Simulation summary

* Au3In in I4/mmm, no. 139: DFT-r2SCAN (remark: metallic, and in good metals electrons carry most of the heat) κe (Wiedemann–Franz, 300 K) 61 W m⁻¹ K⁻¹, bulk/shear modulus ratio 7.12, longitudinal wave speed cL 3.09 km s⁻¹, vt 1.06 km s⁻¹, vm 1.21 km s⁻¹, Debye temp. 136 K, theoretical minimum κL 0.42 W m⁻¹ K⁻¹
* Sr2Pd4Ga3Al in P-4m2, no. 115: DFT-r2SCAN (remark: metallic, and in good metals electrons carry most of the heat) κe (Wiedemann–Franz, 300 K) 25 W m⁻¹ K⁻¹, bulk/shear modulus ratio 4.23, longitudinal wave speed cL 4.05 km s⁻¹, vt 1.72 km s⁻¹, vm 1.94 km s⁻¹, Debye temp. 213 K, theoretical minimum κL 0.57 W m⁻¹ K⁻¹
* Pd8Pt2Ga in C2/m, no. 12: DFT-r2SCAN (remark: metallic, and in good metals electrons carry most of the heat) κe (Wiedemann–Franz, 300 K) 31 W m⁻¹ K⁻¹, bulk/shear modulus ratio 3.92, longitudinal wave speed cL 4.47 km s⁻¹, vt 1.95 km s⁻¹, vm 2.20 km s⁻¹, Debye temp. 267 K, theoretical minimum κL 0.77 W m⁻¹ K⁻¹
* Ag2Al5 in R-3m, no. 166: DFT-r2SCAN (remark: metallic, and in good metals electrons carry most of the heat) κe (Wiedemann–Franz, 300 K) 100 W m⁻¹ K⁻¹, bulk/shear modulus ratio 2.89, longitudinal wave speed cL 5.30 km s⁻¹, vt 2.58 km s⁻¹, vm 2.90 km s⁻¹, Debye temp. 340 K, theoretical minimum κL 0.91 W m⁻¹ K⁻¹
* CaScNi2Al4 in Amm2: DFT-r2SCAN (remark: metallic, and in good metals electrons carry most of the heat) κe (Wiedemann–Franz, 300 K) 33 W m⁻¹ K⁻¹, bulk/shear modulus ratio 1.53, longitudinal wave speed cL 6.56 km s⁻¹, vt 3.88 km s⁻¹, vm 4.29 km s⁻¹, Debye temp. 498 K, theoretical minimum κL 1.2 W m⁻¹ K⁻¹
* hexagonal vanadium disilicide: DFT-r2SCAN (remark: metallic, and in good metals electrons carry most of the heat) κe (Wiedemann–Franz, 300 K) 15 W m⁻¹ K⁻¹, bulk/shear modulus ratio 1.16, longitudinal wave speed cL 9.24 km s⁻¹, vt 5.85 km s⁻¹, vm 6.44 km s⁻¹, Debye temp. 826 K, theoretical minimum κL 2.2 W m⁻¹ K⁻¹ [lab value: longitudinal speed of sound 8.76 km/s (by ultrasonic measurement), transverse speed of sound 5.54 km/s (by ultrasonic measurement), Debye temperature 560 K (calorimetric)]
* ScNi4Ga in F-43m, no. 216: DFT-r2SCAN (remark: metallic, and in good metals electrons carry most of the heat) κe (Wiedemann–Franz, 300 K) 18 W m⁻¹ K⁻¹, bulk/shear modulus ratio 2.77, longitudinal wave speed cL 5.74 km s⁻¹, vt 2.83 km s⁻¹, vm 3.18 km s⁻¹, Debye temp. 407 K, theoretical minimum κL 1.2 W m⁻¹ K⁻¹
* Sc2TiNbGe2 in P-4m2, no. 115: DFT-r2SCAN (remark: metallic, and in good metals electrons carry most of the heat) κe (Wiedemann–Franz, 300 K) 12 W m⁻¹ K⁻¹, bulk/shear modulus ratio 2.09, longitudinal wave speed cL 5.76 km s⁻¹, vt 3.11 km s⁻¹, vm 3.48 km s⁻¹, Debye temp. 390 K, theoretical minimum κL 0.95 W m⁻¹ K⁻¹
* dicobalt carbide (Co2C) in Pnnm, no. 58: DFT-r2SCAN (remark: metallic, and in good metals electrons carry most of the heat) κe (Wiedemann–Franz, 300 K) 61 W m⁻¹ K⁻¹, bulk/shear modulus ratio 2.14, longitudinal wave speed cL 7.08 km s⁻¹, vt 3.79 km s⁻¹, vm 4.24 km s⁻¹, Debye temp. 606 K, theoretical minimum κL 1.9 W m⁻¹ K⁻¹
* MnCo2Al3 in P4/mmm, no. 123: DFT-r2SCAN (remark: metallic, and in good metals electrons carry most of the heat) carrier thermal conductivity LσT at 300 K calculated with PBEsol 49 W m⁻¹ K⁻¹, bulk/shear modulus ratio 1.22, longitudinal wave speed cL 6.84 km s⁻¹, vt 4.29 km s⁻¹, vm 4.72 km s⁻¹, Debye temp. 613 K, theoretical minimum κL 1.6 W m⁻¹ K⁻¹
* Y2NiCu3Ga4 in P-4m2: DFT-r2SCAN (remark: metallic, and in good metals electrons carry most of the heat) κe (Wiedemann–Franz, 300 K) 35 W m⁻¹ K⁻¹, bulk/shear modulus ratio 2.49, longitudinal wave speed cL 4.85 km s⁻¹, vt 2.48 km s⁻¹, vm 2.78 km s⁻¹, Debye temp. 325 K, theoretical minimum κL 0.84 W m⁻¹ K⁻¹
* CrB-type ZrAl in Cmcm, no. 63: DFT-r2SCAN (remark: metallic, and in good metals electrons carry most of the heat) κe (Wiedemann–Franz, 300 K) 25 W m⁻¹ K⁻¹, bulk/shear modulus ratio 1.54, longitudinal wave speed cL 6.54 km s⁻¹, vt 3.86 km s⁻¹, vm 4.28 km s⁻¹, Debye temp. 472 K, theoretical minimum κL 1.1 W m⁻¹ K⁻¹
* LaPdCuAl5 in Imm2: DFT-r2SCAN (remark: metallic, and in good metals electrons carry most of the heat) κe (Wiedemann–Franz, 300 K) 37 W m⁻¹ K⁻¹, bulk/shear modulus ratio 1.69, longitudinal wave speed cL 5.90 km s⁻¹, vt 3.40 km s⁻¹, vm 3.77 km s⁻¹, Debye temp. 428 K, theoretical minimum κL 1.0 W m⁻¹ K⁻¹
* D022 HfGa3: DFT-r2SCAN (remark: metallic, and in good metals electrons carry most of the heat) κe (Wiedemann–Franz, 300 K) 64 W m⁻¹ K⁻¹, bulk/shear modulus ratio 1.38, longitudinal wave speed cL 4.84 km s⁻¹, vt 2.94 km s⁻¹, vm 3.24 km s⁻¹, Debye temp. 377 K, theoretical minimum κL 0.91 W m⁻¹ K⁻¹
* AlB2-type DyGa2: DFT-r2SCAN (remark: metallic, and in good metals electrons carry most of the heat) κe (Wiedemann–Franz, 300 K) 25 W m⁻¹ K⁻¹, bulk/shear modulus ratio 1.32, longitudinal wave speed cL 4.56 km s⁻¹, vt 2.80 km s⁻¹, vm 3.09 km s⁻¹, Debye temp. 336 K, theoretical minimum κL 0.75 W m⁻¹ K⁻¹
* Hf2ZrTiN4 in P2/m, no. 10: DFT-r2SCAN (remark: metallic, and in good metals electrons carry most of the heat) κe (Wiedemann–Franz, 300 K) 32 W m⁻¹ K⁻¹, bulk/shear modulus ratio 1.60, longitudinal wave speed cL 6.97 km s⁻¹, vt 4.07 km s⁻¹, vm 4.52 km s⁻¹, Debye temp. 600 K, theoretical minimum κL 1.7 W m⁻¹ K⁻¹
* SrPd2SnSi in P4/nmm: DFT-r2SCAN (remark: metallic, and in good metals electrons carry most of the heat) κe (Wiedemann–Franz, 300 K) 22 W m⁻¹ K⁻¹, bulk/shear modulus ratio 2.74, longitudinal wave speed cL 4.39 km s⁻¹, vt 2.17 km s⁻¹, vm 2.44 km s⁻¹, Debye temp. 265 K, theoretical minimum κL 0.65 W m⁻¹ K⁻¹
* Ti3Mo2Al in P4/mmm, no. 123: DFT-r2SCAN (remark: metallic, and in good metals electrons carry most of the heat) κe (Wiedemann–Franz, 300 K) 25 W m⁻¹ K⁻¹, bulk/shear modulus ratio 4.03, longitudinal wave speed cL 5.67 km s⁻¹, vt 2.45 km s⁻¹, vm 2.77 km s⁻¹, Debye temp. 327 K, theoretical minimum κL 0.93 W m⁻¹ K⁻¹
* TiNbZn2 in P4/mmm, no. 123: DFT-r2SCAN (remark: metallic, and in good metals electrons carry most of the heat) κe (Wiedemann–Franz, 300 K) 39 W m⁻¹ K⁻¹, bulk/shear modulus ratio 2.04, longitudinal wave speed cL 5.52 km s⁻¹, vt 3.00 km s⁻¹, vm 3.35 km s⁻¹, Debye temp. 400 K, theoretical minimum κL 1.0 W m⁻¹ K⁻¹
* Ni2Zn11 in I-43m, no. 217: DFT-r2SCAN (remark: metallic, and in good metals electrons carry most of the heat) κe (Wiedemann–Franz, 300 K) 83 W m⁻¹ K⁻¹, bulk/shear modulus ratio 2.14, longitudinal wave speed cL 4.87 km s⁻¹, vt 2.61 km s⁻¹, vm 2.92 km s⁻¹, Debye temp. 368 K, theoretical minimum κL 1.0 W m⁻¹ K⁻¹
* Zr4Ta2C5 in C2/m, no. 12: DFT-r2SCAN (remark: metallic, and in good metals electrons carry most of the heat) κe (Wiedemann–Franz, 300 K) 31 W m⁻¹ K⁻¹, bulk/shear modulus ratio 1.41, longitudinal wave speed cL 6.99 km s⁻¹, vt 4.22 km s⁻¹, vm 4.66 km s⁻¹, Debye temp. 584 K, theoretical minimum κL 1.5 W m⁻¹ K⁻¹
* MnPd2Au in P4/mmm: DFT-r2SCAN (remark: metallic, and in good metals electrons carry most of the heat) carrier thermal conductivity LσT at 300 K calculated with PBEsol 200 W m⁻¹ K⁻¹, bulk/shear modulus ratio 2.66, longitudinal wave speed cL 4.34 km s⁻¹, vt 2.17 km s⁻¹, vm 2.44 km s⁻¹, Debye temp. 291 K, theoretical minimum κL 0.78 W m⁻¹ K⁻¹
* C14 Laves phase ZrRe2: DFT-r2SCAN (remark: metallic, and in good metals electrons carry most of the heat) κe (Wiedemann–Franz, 300 K) 11 W m⁻¹ K⁻¹, bulk/shear modulus ratio 3.77, longitudinal wave speed cL 4.94 km s⁻¹, vt 2.19 km s⁻¹, vm 2.47 km s⁻¹, Debye temp. 284 K, theoretical minimum κL 0.77 W m⁻¹ K⁻¹ [lab value: Debye temperature 301 K (hexagonal C14 Laves (MgZn2-type), calorimetric, low-temperature heat capacity)]
* Ag3Au in I4/mmm, no. 139: DFT-r2SCAN (remark: metallic, and in good metals electrons carry most of the heat) κe (Wiedemann–Franz, 300 K) 290 W m⁻¹ K⁻¹, bulk/shear modulus ratio 3.84, longitudinal wave speed cL 3.52 km s⁻¹, vt 1.55 km s⁻¹, vm 1.75 km s⁻¹, Debye temp. 201 K, theoretical minimum κL 0.55 W m⁻¹ K⁻¹